When SeO2 in P42/mbc (-2% biaxial strain in the (001) plane) is calculated with rVV10, the calculated Eg is 3.1 eV.
We ran HSE12 on GeTiO4 in Cc, #9 (+2% biaxial strain parallel to (100)) and found that its calculated Eg is 6.8 eV.
When AuPtSr8 in C2/m, #12 is calculated with hybrid DFT (HSE06), the calculated Eg is 0.0 eV.
When Ti3LiAl2 in Cmmm (on the lattice of Ti3ZnAl2) is calculated with hybrid DFT (HSE06), the calculated Eg is 0.0 eV.
When Zn2GaAl in C2/m (at 8 GPa) is calculated with DFT (PBEsol), the calculated Eg is 0.0 eV.
We ran r2SCAN+rVV10 on NiAgCu3 in Imm2 and found that its calculated Eg is 0.0 eV.
We ran hybrid DFT (HSE06) on HfAg3NaS4 in P-43m, #215 (under +3.38% shear between [001] and [110]) and found that its calculated Eg is 2.4 eV.
When Nb10FeRe in I4/mmm is calculated with PBEsol+SOC, the calculated Eg is 0.0 eV.
We ran r2SCAN+rVV10 on Cd2Ge2AsP3 in C2, #5 (uniaxial strain ∥ [100]: -1%) and found that its calculated Eg is 1.0 eV.
In experiments on unstrained AlPO4 (phase not stated), the optical gap is 8.1 eV. We ran B1WC on cristobalite-type aluminum phosphate in I-4, #82 (-3% equibiaxial strain in (001), other strain components zero) and found that its calculated Eg is 7.7 eV.
When SrGeS2 in R-3m is calculated with hybrid DFT (HSE06), the calculated Eg is 2.4 eV.
We ran revTPSS on Sr5SSe4 in I4/mmm, #139 (under an applied pressure of 1 GPa) and found that its calculated Eg is 2.2 eV.
When unstrained InNb3 (Pm-3n) is measured, the band gap is 0 eV (a metal, no gap). When beta-W-type InNb3 (+1% biaxial strain parallel to (110)) is calculated with r2SCAN+SOC, the calculated Eg is 0.0 eV.
When ZnAuCuGeS4 in I-4, #82 is calculated with PBEsol+D3(BJ), the calculated Eg is 0.3 eV.
When Sn2Ge2Se2STe in Pm is calculated with hybrid DFT (HSE06), the calculated Eg is 0.8 eV.
When Cs2PuBrCl5 in Cm is calculated with HSE06+SOC, the calculated Eg is 2.8 eV.
When Al4PAs3 in P-4m2, #115 (+3% equibiaxial strain in (001), other strain components zero) is calculated with PBE0, the calculated Eg is 2.8 eV.
When BaVPO6 in P312 is calculated with DFT (PBEsol), the calculated Eg is 1.4 eV.
We ran hybrid DFT (HSE06) on Nb3Ti3C4N2 in P4mm, #99 and found that its calculated Eg is 0.0 eV.
When Rb2SeCl4IBr in I4mm, #107 (+2.4% equibiaxial strain in (110), other strain components zero) is calculated with r2SCANh, the calculated Eg is 2.5 eV.
In experiments on unstrained BaSbO3 (breathing-distorted cubic perovskite, Fm-3m), the smallest direct gap is 2.54 eV (powder, 300 K, diffuse reflectance spectroscopy). When BaSbO3 in R-3, #148 (-0.75% biaxial strain parallel to (11-20)) is calculated with GW (G0W0 from r2SCAN), the calculated Eg is 1.7 eV.
We ran DSH on CsRbLi2Zn2O4 in C222 (-2% uniaxial strain along [001]) and found that its calculated Eg is 5.8 eV.
We ran hybrid DFT (HSE06) on VHf3N4 in P-6m2, #187 and found that its calculated Eg is 0.0 eV.
We ran hybrid DFT (HSE06) on Sn2ZnLa in P4/nmm, #129 and found that its calculated Eg is 0.0 eV.